Computed values

crystal; symmetry; case; functional; remark; mean atomic volume [Å3/atom]; experimental value
Co₆TaW; P4/mmm, tetragonal; ε_biax = +1.6% in the (001) plane; PBEsol; -; 12; -
InN₃ScY; Imm2, orthorhombic; -; PET-OMat-S+D3(BJ) (machine-learned potential); -; 13; -
Ge₂HfO₈Si; Pm, monoclinic; -; vdW-DF2; -; 11; -
CsCl-type AlFe; -; ε_biax = -2% in the (001) plane; MEAM (force field); -; 12; unstrained AlFe (Pm-3m): volume 12.32 Å³/atom (diffraction)
ordered AlTe₀.₅Se₀.₂₅S₀.₂₅; P3m1, trigonal; ε_biax = +0.8% in the (0001) plane; PBE+D3(BJ); -; 27; -
wurtzite CSn; -; -; r2SCAN; -; 16; -
MoSi₄Ti; Amm2, orthorhombic; -0.8% uniaxial strain parallel to [100]; PET-OMAD-S (machine-learned potential); -; 14; -
ZnF2; Pbcn; -; revPBE; -; 12; ZnF2 (P42/mnm): volume 11.55 Å³/atom (diffraction)
C₂N₃Zr₅; R-3m, rhombohedral; -; PBE; -; 13; -
NaSSeTi; Pmm2, orthorhombic; -; LDA; -; 25; -
CSiTi₂; Pmmn, orthorhombic; -; PET-MAD-S 1.6 (machine-learned potential); -; 13; -
Al₂Ge₂S₅; P-3m1, trigonal; -; rev-vdW-DF2; -; 19; -
rock-salt CSi; Fm-3m, cubic; ε_biax = +3% in the (001) plane; PBE; -; 9; unstrained CSi (R3m): volume 10.33 Å³/atom (diffraction)
ordered Ba₀.₅Sr₀.₅ZrO₃; Amm2, orthorhombic; -; rigid-ion Morse (force field); doubtful; 15; -
AsBiGaIn; P3m1, trigonal; -; RPBE; -; 32; -
SSn₆; P-31c, trigonal; ε_biax = +1% in the (0001) plane; rev-vdW-DF2; -; 27; -